DFT results

According to SevenNet-0 (machine-learned potential), Ca₃In₃MgSr (#166) (R3̄m ordering, 25% unlike pairs) has a formation energy of -0.38 eV per atom.
At the DFT (PBEsol) level, C₅GeSn₆ (#156) shows a formation energy of 0.88 eV per atom.
According to BEEF-vdW, CaNi₂Sb₂ (#139) has a formation energy of -0.45 eV per atom.
According to r2SCAN+rVV10, Al₂As₂B₃N₃ (#160) has a formation energy of -0.35 eV per atom.
According to WC, Ba3MgTa2O9 (P-3m1) (remark: doubtful: it includes the strain energy of another functional's geometry) has a formation energy of -3.24 eV per atom.
According to DFT (PBEsol), TaPtGe (Pnma) has a formation energy of -0.47 eV per atom.
According to DFT (PBEsol), B₄Fe₂Nb (#71) has a formation energy of -0.59 eV per atom.
According to AM05, C₃Hf₂W₂ (#12) (remark: doubtful: it includes the strain energy of another functional's geometry) has a formation energy of -0.59 eV per atom.
At the DFT (PBEsol) level, Al₂Cu₂Fe (#139) shows a formation energy of -0.31 eV per atom.
At the RPA@PBEsol level, L10 RhV (remark: doubtful: it includes the strain energy of another functional's geometry) shows a formation energy of -0.39 eV per atom.
According to WC, C₅CrSi₂Ti₂ (#156) (remark: doubtful: it includes the strain energy of another functional's geometry) has a formation energy of 0.05 eV per atom.
Measurements on Sr3As2O8 (R-3m) find a formation enthalpy of -800.7 kcal/mol (single crystal, 298 K). At the DFT (PBEsol) level, Sr3As2O8 (R-3m) shows a formation energy of -2.37 eV per atom.
At the r2SCAN+rVV10 level, CoGe₄ (#152) shows a formation energy of 0.06 eV per atom.
When AlPt3 (P4/mbm) is measured, the formation enthalpy is -280 kJ/mol (quoted from the de Boer 1988 and Pretorius 1991 compilations). At the RPA@r2SCAN level, AlPt₃ (#139) shows a formation energy of -0.60 eV per atom.
According to PET-MAD-S 1.6 (machine-learned potential), ScNb2In3 (Cmmm) has a formation energy of -0.19 eV per atom.
At the mBEEF level, Hf5S6Te4 (P3m1) (remark: doubtful: it includes the strain energy of another functional's geometry) shows a formation energy of -1.36 eV per atom.
At the DFT-LDA level, C₆H₈As₂O₄ (#14) (remark: doubtful: it includes the strain energy of another functional's geometry) shows a formation energy of -0.36 eV per atom.
At the DFT (r2SCAN) level, ReHfSe4 (Cmmm) shows a formation energy of -0.62 eV per atom.
According to r2SCAN+rVV10, CdHg₃Te₈Zn₄ (#156) has a formation energy of -0.36 eV per atom.
According to SevenNet-0 (machine-learned potential), Ca₄O₈SiSn (#65) has a formation energy of -2.65 eV per atom.
At the hybrid DFT (HSE06) level, Ru₂Te₃ (#148) (remark: doubtful: it includes the strain energy of another functional's geometry) shows a formation energy of -0.29 eV per atom.
According to optB88-vdW, BaBiCsHg (#216) has a formation energy of -0.64 eV per atom.
According to SOGGA, MoS₂Te₂Zr (#187) (remark: doubtful: it includes the strain energy of another functional's geometry) has a formation energy of -0.83 eV per atom.
At the rVV10 level, NbTiMoO6 (P3m1) shows a formation energy of -2.31 eV per atom.